DFT results

Q: What does optB88-vdW give for trigonal SnPtSe4 in P-3m1, no. 164?
A: The density of states N(E) averaged over approximately EF ± 0.2 eV is 0.148 states/eV per atom.

Q: What does GGA-PBE give for TaCrN2 in Imm2?
A: The enthalpy of formation is -0.8 eV atom⁻¹.

Task: estimate the rev-vdW-DF2 result for orthorhombic Pb2InPO6 in Pmm2, no. 25 (remark: doubtful).
Answer: harmonic average of the effective mass of holes over crystal directions 2.232 m0

Task: estimate the PW91 result for cubic Na3SI in Pm-3m, no. 221 (initial space group: Pm-3m).
Answer: cell volume per atom 30 Å^3/atom

Q: What does GFN1-xTB (tight binding) give for orthorhombic ordered Si0.5Ge0.5 in Pmma, no. 51 (+1.2% isotropic strain within the (100) plane)?
A: The minimum optical phonon frequency ω_min at the Γ point (imaginary modes negative) is 85.87 cm-1.

Q: What does GGA-PBE give for hexagonal Mg2MnCo in P63cm, no. 185?
A: The unit-cell edge length a is 7.577 Å and the c lattice constant is 7.768 Å.

Task: estimate the PET-OMat-S (machine-learned potential) result for ilmenite-type SnMnO3 in R-3, no. 148 (under 7.5 GPa pressure).
Answer: cell volume per atom 12 Å^3/atom
Measurements on SnMnO3 (R-3) at ambient pressure find a volume of 12.02 Å³/atom (diffraction).

Q: What does HSE06@PBE give for MgZn3S4 in P-43m (-1.5% biaxial strain in the (111) plane)?
A: The theoretical Eg is 3.4 eV.
Experiment gives Zn0.75Mg0.25S (alloy, P63mc) a band gap of 3.95 eV (film, 300 K, optical transmission).

Q: What does GGA-PBEsol give for orthorhombic barium monosilicide in Cmcm, no. 63?
A: The density of states N(E) averaged over approximately EF ± 0.2 eV is 0.348 states/eV per atom, the mean Fermi speed is 3.310 10⁵ m/s, the free-carrier plasma energy averaged over all directions is 2.056 eV and the mean ρ0 × λ over crystal directions is 48.72 10⁻¹⁶ Ω m².

Q: What does PET-OMat-S (machine-learned potential) give for tetragonal CrNbC2 in P4/mmm, no. 123?
A: The G_VRH is 129.1 GPa, the Young's modulus E in the Hill approximation is 321.5 GPa, the C11 is 383.2 GPa, the C12 is 178.4 GPa, the C13 is 73.83 GPa and the C33 is 470.0 GPa.

Q: What does PBE+U give for tetragonal hafnium germanate in P-421m, no. 113?
A: The average electron effective mass is 0.43 m0.

Task: estimate the GGA-PBE result for tetragonal PtCoB2 in I-4m2, no. 119.
Answer: enthalpy of formation -0.1 eV atom⁻¹